DFT results

Compound, Space group, System, Theory, Result, expt.
Ca2ScTaO6, R3, -, r²SCAN, V/N 12.4 Å³ per atom, -
NaMg4AlP4, C2/m, -, r²SCAN, V/N 20.2 Å³ per atom, -
WRu2B5, P3m1, -, r²SCAN, V/N 9.4 Å³ per atom, -
body-centered tetragonal zinc oxide, -, -, r²SCAN, formation energy per atom -1.60 eV per atom, "ZnO (hexagonal, P63mc): formation enthalpy = -350.5 kJ/mol (298 K)"
layered perovskite K2MgF4, -, -, r²SCAN, electronic dielectric constant 1.96; lowest optical phonon frequency 117 cm^-1; highest zone-centre vibrational frequency including the LO shift 552 cm^-1; 1/ε_∞ − 1/ε_0 0.341, -
FeOsP8, C2, -, r²SCAN, conduction-band effective mass 0.44 m_0, -
LaV3O9, P21/m, -, r²SCAN, magnetic moment per atom 0.00 μB per atom, -
CsBeInF4, Pnma, -, HSE, computed bandgap 5.09 eV, -
Tl3LaCu2Te4, C2/m, -, r2SCAN+rVV10, magnetic moment per atom 0.00 μB per atom, -
ordered LiSn0.5Si0.5S2, I-42m, -, HSE, computed smallest valence-to-conduction band separation at the same k-point 2.57 eV, -
AgNbMoO6, Cm, -, "r2SCAN with independent particles and HSE06's gap, at long wavelengths", Δn(ω→0) in the IPA 0.308; independent-particle refractive index in the long-wavelength limit 2.31, -
RbSbTe2, R-3m, temperature: 300, "PET-OMAD, anharmonic (SCPH), on a structure that the potential relaxed and DFT didn't", "lowest static mode wavenumber in the superlattice at 300 K from SCPH using a machine-learned force field 24 cm^-1; lowest static phonon frequency among unit-cell-doubling modes at 300 K from SCPH using a machine-learning interatomic potential 24 cm^-1; lowest static optical phonon frequency at Γ, if that mode is polar (SCPH, ML potential, 300 K) 53 cm^-1; lattice anharmonicity σ from SCPH calculations at 300 K with a machine-learned force field 0.35; SCPH phonon free energy at 300 K using a machine learning interatomic potential -81.8 meV/atom; minimum T with no imaginary phonon modes (SCPH + MLIP) 0.0 K", -
YAB (YAl3(BO3)4), R32, "temperature: 300, mass of: Y, mass: 144.2", "Boltzmann equation in r2SCAN, with Y's mass set to 144.2", "wave-like tunneling fraction of the lattice thermal conductivity at 300 K from the Boltzmann transport equation in r2SCAN with the mass of one element altered 6 %; 4-phonon to total scattering rate ratio τ_4ph⁻¹/τ_tot⁻¹ for heat-carrying modes with one element's mass rescaled (phonon BTE, r2SCAN, 300 K) 6 %; κ-weighted median phonon MFP at 300 K with mass substitution on one element (Boltzmann transport, r2SCAN meta-GGA) 20.4 nm; κ_L along a at 300 K (BTE, r2SCAN, one element's mass modified) 10.01 W/m-K; b-direction κ_ph at 300 K from the Peierls–Boltzmann equation at the r²SCAN level, with one element assigned a different atomic mass 10.01 W/m-K; c-axis lattice thermal conductivity at 300 K from the Boltzmann transport equation in r2SCAN with the atomic mass of one element altered 10.28 W/m-K", -
RbAcO2, R-3m, -, r²SCAN, conduction-band effective mass 0.40 m_0, -
LaGeH, Cmcm, -, r²SCAN, ρ 6.35 g/cm^3; energy relative to the most stable decomposition products -104 meV/atom; energy of cohesion 4.28 eV per atom; Fermi-level density of states 0.17 per eV per atom, -
Ca3PN, R-3, -, optB88-vdW, V/N 22.6 Å³ per atom, Ca3PN (Pm-3m): volume = 21.16 Å³/atom (diffraction)
BaTiS3 (barium titanium sulfide), P63mc, -, r2SCAN+rVV10, electron density-of-states effective mass 0.64 m_0; m*_e along the lightest axis 0.59 m_0; largest principal value of the conduction-band effective mass tensor 0.96 m_0; vertical energy gap from the conduction band edge to the next band up 1.21 eV; DOS effective mass m_d* for holes 0.74 m_0; hole effective mass in the lightest direction 0.60 m_0, -
TaMoSe4, Pm, -, r2SCAN+rVV10, V/N 21.2 Å³ per atom, -
Ti2Ir2AlB2, Cmmm, -, GGA-PBE, magnetic moment per atom 0.00 μB per atom, -
AcBO3, R3m, -, r²SCAN, magnetic moment per atom 0.00 μB per atom, -
Chevrel-phase CuMo3S4, P-1, -, r2SCAN+rVV10, ρ 5.91 g/cm^3; energy relative to the most stable decomposition products 29 meV/atom; energy of cohesion 5.02 eV per atom; Fermi-level density of states 0.56 per eV per atom, "CuMo3S4 (rhombohedral Chevrel phase, R-3): density = 5.82 g/cm³"
Dy(OH)2Cl, P21/m, -, rev-vdW-DF2, V/N 11.7 Å³ per atom, "volume = 11.88 Å³/atom (140 K, diffraction)"
Ti2PN, P63/mmc, -, r²SCAN, V/N 12.1 Å³ per atom, -
Cd7Te6I2, P-4m2, -, HSE, computed bandgap 1.80 eV, -
ordered K0.2Na0.8Cl, P63/mmc, -, r2SCAN+rVV10, ρ 2.21 g/cm^3; energy relative to the most stable decomposition products 14 meV/atom; energy of cohesion 3.36 eV per atom, -
BeB2C2, Pbcn, -, r²SCAN, magnetic moment per atom 0.00 μB per atom, -
Ba3NbSb3O, Pnma, -, r2SCAN+rVV10, formation energy per atom -1.47 eV per atom, -
LiSi5BO12, P21, -, HSE, computed bandgap 7.53 eV, -
NaAlWO5, Cc, -, GGA-PBEsol, magnetic moment per atom 0.00 μB per atom, -
NaLi2Zn3Sb3, P3m1, -, r²SCAN, ρ 5.18 g/cm^3; energy relative to the most stable decomposition products 23 meV/atom; energy of cohesion 2.23 eV per atom, -
CuMo3Te3, P63/m, -, r2SCAN+rVV10, computed bandgap 0.00 eV, -
Zn(OH)2, P-3m1, -, r²SCAN, ρ 4.08 g/cm^3; energy relative to the most stable decomposition products 28 meV/atom; energy of cohesion 3.62 eV per atom, "density = 4 g/cm³ (CdI2 type (C6), high-pressure form, powder, synthesised above 120 kbar at 400 C)"